Q: What does r²SCAN+U give for KMnFe4O8 (P21/c)?
A: The bulk modulus is 132 GPa.

Q: What does HSE06 give for Cs3Cu2Br9 (R-3c)?
A: The calculated smallest direct band-gap energy Eg,dir is 1.19 eV.

Task: estimate the r²SCAN+U result for YPtCrO5 (P21/c).
Answer: density 7.81 g/cm3 and formation energy with respect to competing phases 74 meV per atom

Q: What does r²SCAN+DMFT at 600 K with a fixed double counting give for Co3Ga2 (R-3m)?
A: The relative DMFT spectral weight of the magnetic ions at the poorer gap edge (taken as 0 for no gap or a gap set by a wide band) is 0.00 %.

Task: estimate the r²SCAN+U result for β-BiFeO3 (Pnma).
Answer: net magnetic moment μ 0.00 μB per atom
In experiments on BiFeO3 (perovskite), the saturation moment per atom is 0.01 μB (in a saturating field, 5 K, weak ferromagnetism of canted antiferromagnet, epitaxial film, SQUID magnetometry).

Q: What does HSE06 give for TlCuFe2Se2S2 (Ccc2)?
A: The calculated VBM–CBM gap is 1.75 eV.

Task: estimate the r²SCAN+rVV10 result for WFeBi2 (Cm) (remark: the magnetic order is undecided).
Answer: maximum local magnetic moment 3.13 μ_B, saturation magnetization 0.30 T, magnitude of the spin polarization at the Fermi level 13 % and energy of the lowest non-ferromagnetic order relative to the ferromagnetic state 1 meV per magnetic atom

Q: What does r²SCAN give for CuGa2RhS5 (P21/m)?
A: The calculated smallest direct band-gap energy Eg,dir is 1.34 eV.

Task: estimate the PBEsol+DMFT at 600 K, paramagnetic result for perovskite LaTiO3 (Pnma) (double counting: following, bands: pbesol, kelvin: 600).
Answer: paramagnetic DFT+DMFT gap 0.0 eV, largest dynamically screened local magnetic moment along a single axis in the paramagnetic phase (DMFT) 0.88 μ_B and largest DMFT instantaneous local moment m_inst along the spin quantisation axis 1.32 μ_B
In experiments on LaTiO3 (Pnma), the band gap is 0.2 eV (300 K, optical conductivity).

Q: What does r²SCAN+rVV10 give for SrB2O3(OH)2 (P21/c)?
A: The net magnetic moment μ is 0.00 μB per atom.

Q: What does r²SCAN+rVV10 give for MgSc2SiSe6 (P-1)?
A: The E_f is -1.36 eV/atom.

Task: estimate the G0W0 from HSE06 with spin-orbit coupling result for SrGe2 (P-3m1).
Answer: signed inversion gap at the G0W0 level (negative when bands are inverted) -1.58 eV, G₀W₀ margin of the topological class 1.20 eV and lasting inversion energy from one-shot GW -1.20 eV

Task: estimate the r²SCAN result for Cu2TaAl (C2/m).
Answer: density 10.12 g/cm3, formation energy with respect to competing phases 69 meV per atom, cohesive energy Ec 5.01 eV/atom and N(EF) 0.40 per eV per atom

Task: estimate the r²SCAN result for the (10-17) surface plane of Ti2MoFe6 (R-3m).
Answer: surface energy 2.65 J/m2

Task: estimate the r²SCAN+U result for CaMnAl2O6 (C2/m).
Answer: density 3.58 g/cm3 and formation energy with respect to competing phases 12 meV per atom

Q: What does r²SCAN+rVV10 give for Cr3OsO6F2 (Immm)?
A: The maximum local magnetic moment is 2.39 μ_B and the saturation magnetization is 0.57 T.

Task: estimate the r²SCAN result for Ga2C (P2/m).
Answer: average volume per atom 16.4 Å³/atom

Q: What does a Pourbaix diagram (r²SCAN, with tabulated energies of ions and oxides) give for HgPt2Se3 (P-3m1)?
A: The fraction of non-O, non-H atoms dissolved or released as gas at pH 1 and 0.8 V is 50 %, the volume ratio of oxygen-containing solid products to the parent phase at pH 1 and 0.8 V is 0.0 and the Gibbs free energy relative to the stable Pourbaix phases at 0.8 V and pH 1 is 0.05 eV/atom.

Q: What does rev-vdW-DF2 give for TiSnSe3 (Pnma)?
A: The average volume per atom is 24.4 Å³/atom.

Task: estimate the r²SCAN+rVV10 result for LiO2 (Pbca).
Answer: average volume per atom 9.3 Å³/atom
Measurements on LiO2 (Fm-3m) find a volume of 8.59 Å³/atom (diffraction).

Task: estimate the rev-vdW-DF2 result for Si4CF12 (I23).
Answer: average volume per atom 15.6 Å³/atom

Q: What does r²SCAN give for ScAg2Sn (P63/mmc)?
A: The E_f is -0.25 eV/atom.

Task: estimate the r²SCAN+rVV10 result for Co2Au2Se5 (Pm).
Answer: E_f -0.21 eV/atom

Task: estimate the r²SCAN+U result for Y3NiO6 (P-1) (remark: the magnetic order is undecided).
Answer: net magnetic moment μ 0.10 μB per atom